Calculated properties

fully quasi-harmonic phonons in HSE06 (with r2SCAN's k-mesh correction) predicts that β-Y<sub>2</sub>Si<sub>2</sub>O<sub>7</sub> has a mean linear thermal expansion at 300 K in the full quasi-harmonic approximation by HSE06 of 2.1 10⁻⁶/K. Experiment gives it a linear thermal expansion coefficient of 4 10⁻⁶/K (powder, 293.15 to 1473.15 K, high-temperature X-ray diffraction).

r2SCAN+rVV10 predicts that PbGeTeSe in R3m has a formation energy of -0.31 eV/atom.

r2SCAN+U gives cubic Hg<sub>3</sub>MoO<sub>6</sub> in #206 a bulk modulus of 33 GPa.

r2SCAN+rVV10 predicts that orthorhombic ordered W<sub>0.5</sub>Mo<sub>0.5</sub>OS in #26 has a net magnetic moment of 0.00 μB/atom.

G0W0 from r2SCAN gives monoclinic TiSn<sub>3</sub>O<sub>8</sub> in #7 (start: r²SCAN, carriers: electrons) an electron mass by G0W0, in the lightest direction of 0.23 mₑ, an electron mass by G0W0, in the heaviest direction of 6.64 mₑ, an assured density-of-states mass of the electrons by G0W0 of 0.51 mₑ, a complexity factor of the electrons by G0W0 of 1.6 and an assured complexity factor of the electrons by G0W0 of 1.6.

HSE06 predicts that monoclinic KV<sub>4</sub>O<sub>10</sub>F in #8 has a theoretical band gap of 2.88 eV.

HSE06 predicts that rhombohedral BeBPS in #160 has a net magnetic moment of 0.00 μB/atom.

HSE06 gives ScSbSe3 in R3m a theoretical least direct gap of 1.39 eV.